Computed values

* wurtzite ZnSe (P63mc), -2.25% uniaxial strain along [1-100], other dimensions held: optB88-vdW directional harmonic mean hole mass ⟨1/m_h*⟩⁻¹ 0.252 mₑ, ΔE vs. the undeformed cell 3.617 meV atom⁻¹, uniaxial stress (tension positive) -2.226 GPa [experiment: unstrained ZnSe (F-43m): hole mass = 0.6 m_e (density-of-states)]
* ordered Mg0.5Cd0.5H2F4 (F222): PBEsol (remark: doubtful) directional harmonic mean hole mass ⟨1/m_h*⟩⁻¹ 1.952 mₑ
* BeCd2HgTe4 (Cm): PBEsol directional harmonic mean hole mass ⟨1/m_h*⟩⁻¹ 0.147 mₑ
* cubic double perovskite lead indium niobate: r2SCAN (remark: doubtful) directional harmonic mean hole mass ⟨1/m_h*⟩⁻¹ 1.624 mₑ
* niobium pentachloride (NbCl5) (P63/mmc): MS0 (remark: doubtful) directional harmonic mean hole mass ⟨1/m_h*⟩⁻¹ 5.345 mₑ
* ordered Mg0.6Hg0.4S (I-4m2), lattice parameters set to Mg3Hg2Se5 values: PBEsol directional harmonic mean hole mass ⟨1/m_h*⟩⁻¹ 0.446 mₑ, arithmetic mean of the Voigt and Reuss shear moduli 19.22 GPa, E_VRH 47.41 GPa, elastic tensor component C11 60.44 GPa, elastic tensor component C12 8.24 GPa
* cubic cesium lead bromide, +1% strain applied along the [110] axis: SCAN directional harmonic mean hole mass ⟨1/m_h*⟩⁻¹ 0.166 mₑ, ΔE vs. the undeformed cell 0.169 meV atom⁻¹, uniaxial stress (tension positive) 0.146 GPa [experiment: unstrained CsPbBr3 (Pnma): hole mass = 0.24 m_e (single crystal, angle-resolved photoelectron spectroscopy)]
* CrH6Li3 (C2/m): MS1 directional harmonic mean hole mass ⟨1/m_h*⟩⁻¹ 0.737 mₑ, maximum atom-resolved spin moment 2.880 μB
* Ba3HfO9Ti2 (Amm2), -2.25% equibiaxial strain in (010): r2SCAN directional harmonic mean hole mass ⟨1/m_h*⟩⁻¹ 1.276 mₑ, mean in-plane stress (negative in compression) -8.364 GPa
* Y3AlO6 (R3), at 9 GPa: PBEsol (remark: doubtful) directional harmonic mean hole mass ⟨1/m_h*⟩⁻¹ 2.058 mₑ
* Br2Li4O (I4/mmm), -1% equibiaxial strain in (110): AM05 (remark: doubtful) directional harmonic mean hole mass ⟨1/m_h*⟩⁻¹ 1.647 mₑ
* HfS2, sheet: LDA directional harmonic mean hole mass ⟨1/m_h*⟩⁻¹ 0.235 mₑ
* At2Cl2Cs2Sn (I4/mmm): PBEsol directional harmonic mean hole mass ⟨1/m_h*⟩⁻¹ 0.260 mₑ, arithmetic mean of the Voigt and Reuss shear moduli 4.27 GPa, E_VRH 11.68 GPa, elastic tensor component C11 37.58 GPa, elastic tensor component C12 9.88 GPa
* AuLaO2 (Pnnm), +0.5% equibiaxial strain in (010): r2SCAN (remark: doubtful) directional harmonic mean hole mass ⟨1/m_h*⟩⁻¹ 1.042 mₑ
* C4H2N4S4 (C2/c), P = 3 GPa: LDA directional harmonic mean hole mass ⟨1/m_h*⟩⁻¹ 2.507 mₑ
* BiISr2 (R-3m): TASK directional harmonic mean hole mass ⟨1/m_h*⟩⁻¹ 0.622 mₑ
* magnesium metagermanate (MgGeO3) (R32): HSE06 (remark: doubtful) directional harmonic mean hole mass ⟨1/m_h*⟩⁻¹ 2.379 mₑ
* AgAuCl5FRb2 (Fmm2): r2SCAN directional harmonic mean hole mass ⟨1/m_h*⟩⁻¹ 0.536 mₑ
* CdMg7S6Se2 (P3m1), +3% biaxial strain in the (0001) plane, other dimensions held: r2SCAN directional harmonic mean hole mass ⟨1/m_h*⟩⁻¹ 0.746 mₑ, ΔE vs. the undeformed cell 16.59 meV atom⁻¹, mean in-plane stress (negative in compression) 3.587 GPa
* Bi2O5S (P1): PBEsol directional harmonic mean hole mass ⟨1/m_h*⟩⁻¹ 1.053 mₑ, arithmetic mean of the Voigt and Reuss shear moduli 30.69 GPa, E_VRH 76.69 GPa, ν_VRH 0.249, v_L (polycrystal) 3.425 km s⁻¹
* BeMnTe2 (I-42d): PBEsol directional harmonic mean hole mass ⟨1/m_h*⟩⁻¹ 0.688 mₑ, maximum atom-resolved spin moment 4.018 μB, median of the optical transition energies 4.056 eV
* Ba2HgMoO6 (Fm-3m): r2SCAN (remark: doubtful) directional harmonic mean hole mass ⟨1/m_h*⟩⁻¹ 0.571 mₑ
* AgCl6CoNa2 (P-3m1): r2SCAN (remark: doubtful) directional harmonic mean hole mass ⟨1/m_h*⟩⁻¹ 2.749 mₑ
* beta-krypton difluoride: rVV10 directional harmonic mean hole mass ⟨1/m_h*⟩⁻¹ 2.091 mₑ